DFT results

At the HSE06 hybrid DFT level, Ca2NiOsO6 in P21/c shows a maximum absolute local magnetic moment on Ni (atomic-sphere integration) of 1.69 μB and a maximum absolute local magnetic moment on Os (atomic-sphere integration) of 0.88 μB. According to HSE06 hybrid DFT, Bi2MoSbO8 in Cmmm, orthorhombic has a maximum absolute local magnetic moment on Mo (atomic-sphere integration) of 0.47 μB. According to HSE06 hybrid DFT, ScCrTaO6 in P42nm has a maximum absolute local magnetic moment on Cr (atomic-sphere integration) of 1.74 μB. According to HSE06 hybrid DFT, NaFeW2O8 in P2/c, monoclinic has a maximum absolute local magnetic moment on Fe (atomic-sphere integration) of 4.00 μB and a maximum absolute local magnetic moment on O (atomic-sphere integration) of 0.12 μB. In experiments on it, the ordered moment is 4.5 μB (single crystal, for Fe, 1.6 K, single-crystal neutron diffraction). According to HSE06 hybrid DFT, Mn(VO)2(PO4)2 in P21/c, monoclinic has a maximum absolute local magnetic moment on Mn (atomic-sphere integration) of 4.18 μB and a maximum absolute local magnetic moment on V (atomic-sphere integration) of 0.78 μB. According to HSE06 hybrid DFT, Fe2BP3O12 in P63/m, hexagonal has a maximum absolute local magnetic moment on Fe (atomic-sphere integration) of 4.05 μB. According to HSE06 hybrid DFT, MnHClF2 in P21/m has a maximum absolute local magnetic moment on Mn (atomic-sphere integration) of 4.30 μB. At the HSE06 hybrid DFT level, CuTa2O6 in P-1, triclinic shows a maximum absolute local magnetic moment on Cu (atomic-sphere integration) of 0.77 μB.